Computed values

Formula & Space group & Case & Theory & Remark & Result & expt. \\
\hline
BiSbOSe2 & Cmc21 & - & HSE06 hybrid DFT & doubtful: it includes the strain energy of another functional's geometry & E_f -0.5 eV per atom & - \\
Ba2SeH2 & I4/mmm & -1.6% uniaxial strain along [100] & HSE06 hybrid DFT & - & V/N 24 Å^3/atom & - \\
MnFe2SiGe & Pmma & - & r2SCAN meta-GGA & - & mass per unit volume 6.679 g/cm3; nearest-neighbor distance averaged over all atoms 2.417 Å & - \\
ZrHfSi & I4/mmm & - & WC & - & E_f -0.7 eV per atom & - \\
HfNbMoS6 & R3 & - & mBEEF & not the ground state & average DOS within approximately ±0.2 eV of the Fermi level 0.163 states/eV per atom; spin polarisation near the Fermi level 33.64 %; highest spin moment of any atom 2.012 μ_B & - \\
AgNaTa2O6 & Amm2 & - & r²SCAN+rVV10 & - & calculated minimum direct band gap 2.676 eV & - \\
W5Ta & P4/mmm & -2% biaxial strain in the (001) plane & SG4 & - & average DOS within approximately ±0.2 eV of the Fermi level 0.397 states/eV per atom; strain energy E_s 22.71 meV atom⁻¹; average in-plane stress (tensile positive) -11.65 GPa & - \\
Li2MgCoN2 & R3m & - & DFT (PBEsol) & not the ground state & single-crystal elastic constant C33 184.7 GPa; single-crystal elastic constant C44 102.0 GPa; highest spin moment of any atom 1.659 μ_B; ν (Hill average) 0.213; v_L (polycrystal) 7.676 km/s; transverse sound velocity v_t of the polycrystalline aggregate 4.634 km/s & - \\
Ti2Cr6C4AsP3 & Cm & on the lattice of Ti2V6C4AsP3 & HSE06 hybrid DFT & - & average DOS within approximately ±0.4 eV of the Fermi level 0.326 states/eV per atom; spin polarisation near the Fermi level -5.93 %; highest spin moment of any atom 2.551 μ_B & - \\
In3BP4 & Imm2 & -1.2% biaxial strain in the (001) plane & r2SCAN meta-GGA & - & average DOS within approximately ±0.2 eV of the Fermi level 0.068 states/eV per atom; strain energy E_s 2.058 meV atom⁻¹; average in-plane stress (tensile positive) -1.091 GPa & - \\
ZrNbPd2Si4 & Pm & - & WC & - & E_f -0.5 eV per atom & - \\
CaCu & P63/mmc & - & r2SCAN meta-GGA & - & VRH shear modulus G 13.78 GPa; modulus of elasticity (Hill average) 36.05 GPa; single-crystal elastic constant C11 68.91 GPa; single-crystal elastic constant C12 33.56 GPa; single-crystal elastic constant C13 15.32 GPa; single-crystal elastic constant C33 37.24 GPa & - \\
CoPtCu2Al4 & P4mm & - & HSE06 hybrid DFT & - & calculated E_g 0.0 eV & - \\
Fe6PtPdAg2 & P4mm & on the lattice of Fe6PtPdNi2 & r2SCAN meta-GGA & doubtful & spin polarisation near the Fermi level -54.71 % & - \\
Y3Ru2In & P4/mmm & +1% uniaxial strain along [100] & HSE06 hybrid DFT & - & calculated E_g 0.0 eV & - \\
ordered LaGe0.25Si0.75 & Pmm2 & -1.5% biaxial strain in the (001) plane & HISS & - & calculated E_g 0.0 eV & - \\
NbWMn4 & P-3m1 & +1% biaxial strain in the (0001) plane & PET-MAD-S 1.6 (machine-learned potential) & - & strain energy E_s 2.649 meV atom⁻¹; average in-plane stress (tensile positive) 3.270 GPa & - \\
Hf2Ti4PdSb & Pm & - & r2SCAN meta-GGA & - & V/N 18 Å^3/atom & - \\
MoNi7 & P-6m2 & - & HSE06 hybrid DFT & - & E_f 0.2 eV per atom & - \\
polar orthorhombic ZrO2 & - & - & DFT (PBEsol) & - & directional harmonic mean hole mass ⟨1/m_h*⟩⁻¹ 1.928 m₀ & - \\
NiSb2O6 & Cmmm & - & DFT-LDA & - & average DOS within approximately ±0.4 eV of the Fermi level 0.218 states/eV per atom; spin polarisation near the Fermi level -63.94 %; highest spin moment of any atom 1.574 μ_B & NiSb2O6 (P42/mnm): ordered moment 1.6 μB (for Ni, 1.5 K, neutron powder diffraction) \\
Zr3In2Ga & P4/mmm & -2.25% uniaxial strain along [100], other dimensions held & r2SCAN meta-GGA & - & average DOS within approximately ±0.2 eV of the Fermi level 0.615 states/eV per atom; strain energy E_s 6.410 meV atom⁻¹; longitudinal stress in uniaxial tension (+) or compression (−) -4.340 GPa & - \\
Zr2Fe2GeSb & I-42d & spins alternating (001) planes & DFT (PBEsol) & - & V/N 18 Å^3/atom & - \\
Ta2In & I4/mmm & - & HSE06 hybrid DFT & - & average DOS within approximately ±0.2 eV of the Fermi level 0.519 states/eV per atom; average band velocity magnitude at E_F 5.158 10⁵ m/s; VRH shear modulus G 85.23 GPa; modulus of elasticity (Hill average) 216.1 GPa; single-crystal elastic constant C11 234.7 GPa; single-crystal elastic constant C12 159.0 GPa & - \\
HfTiRh6 & P4/mmm & +1.2% biaxial strain in the (001) plane & r2SCAN meta-GGA & - & ε_⊥ (normal to the (001) plane) -1.182 % & - \\
MnPtO3 & R-3 & - & DFT-LDA & - & total magnetic moment per atom 0.0 μB/atom & - \\
PbZn3Se2Te2 & Pmm2 & - & optB88-vdW & - & electron effective mass 0.26 m₀ & - \\
CoNiSi & Pnma & at 5 GPa & r2SCAN meta-GGA & - & average DOS within approximately ±0.4 eV of the Fermi level 0.750 states/eV per atom & - \\
ScAl2SiNO & R-3m & - & r2SCAN meta-GGA & - & V/N 14 Å^3/atom & - \\
Al3MoC4 & R-3m & - & PET-MAD-S 1.6 (machine-learned potential) & - & lowest optical-branch frequency at the BZ center (negative for an imaginary mode) -116.2 cm-1 & - \\
ordered Ca0.5Sr0.5Sc2O4 & P-31m & - & DSH & - & calculated minimum direct band gap 6.168 eV & - \\
NbS2 & Pa-3 & - & rVV10 & - & transverse sound velocity v_t of the polycrystalline aggregate 2.750 km/s; Debye temperature (elastic) 343.6 K & NbS2 (phase not stated): Debye temperature 265 K \\